Simulation summary

crystal & space group & observed & method & remark & highest zone-center phonon [cm⁻¹] \\
\hline
AlF5Sn & #19 & - & r2SCAN & without LO-TO splitting & 722 \\
titanium dioxide-OI & #61 & TiO2 (P42/mnm): highest zone-centre phonon 828 cm⁻¹ (300 K, polarised Raman) & r²SCANh & without LO-TO splitting & 848 \\